DFT results

Compound, Space group, Case, Functional, Remark, Result, experimental value
K₂Mo₃O₁₀, #15, -, HSEsol, -, calculated electronic band gap 4.99 eV, -
hexagonal YAlO3, P63/mmc, -, rev-vdW-DF2, -, E_f -3.44 eV atom⁻¹, "YAlO3 (perovskite, Pnma): formation enthalpy = -1813.4 kJ/mol (298 K)"
spinel ZnCr₂Se₄, -, -, HSEsol, -, site-resolved spin magnetic moment of Cr 2.96 μ_B, "ordered moment = 3 μB (for Cr, 4.2 K)"
Bi₂Ge₃O₉, #176, -, BLYP, -, G_iso 25.8 GPa; polycrystalline elastic modulus E 60.6 GPa; ν_iso 0.173; elastic tensor component C11 75.2 GPa; elastic tensor component C12 6.7 GPa; elastic tensor component C13 15.8 GPa, -
orthorhombic LaGaO₃, -, -, revPBE, -, bulk modulus B_0 145 GPa, bulk modulus = 165 GPa (second-order Birch-Murnaghan fit to published V-P data)
Be, #194, -, PBEsol, -, G_iso 160 GPa; polycrystalline elastic modulus E 337 GPa; ν_iso 0.0497; elastic tensor component C11 320 GPa; elastic tensor component C12 29.1 GPa; elastic tensor component C13 9.6 GPa, "shear modulus = 150 GPa (polycrystal), Young's modulus = 310 GPa (wire), Poisson's ratio = 0.032 (polycrystal, 295 K), C11 = 299.4 GPa (hexagonal, single crystal, 75 K), C12 = 26.7 GPa (hcp, single crystal), C13 = 14 GPa (single crystal, 300 K)"
Ti₃GeC₂ MAX phase, -, -, PBE+D3, without LO-TO splitting, highest phonon wavenumber at q = 0 (without LO–TO splitting) 683 cm⁻¹, "highest zone-centre phonon = 664 cm⁻¹ (highest Raman-active mode, A1g, Raman spectroscopy)"
CdCl2-type NiI₂, #166, -, BLYP, it relaxed far from the starting structure, cell length a 4.089 angstrom; c-axis length 35.332 angstrom, "a = 3.922, c = 19.808 Å (rhombohedral R-3m layered, 300 K, hexagonal setting, neutron diffraction)"
alpha-CuN₃, -, geometry: r2SCAN, r²SCAN with independent particles and r²SCAN's gap, at long wavelengths, refr. index 2.54; optical birefringence 1.24, -
In2BP3O12, P63/m, on the r2SCAN structure, DD-r²SCANH with spin-orbit coupling, -, calculated electronic band gap 8.37 eV, -
Sc₂Al, #194, -, optB88-vdW, -, total magnetic moment per atom 0.00 μB/atom, -
ErVO₄, #141, -, PBE+D3, -, volume per atom 13.1 Å3/atom, volume = 13.17 Å³/atom (diffraction)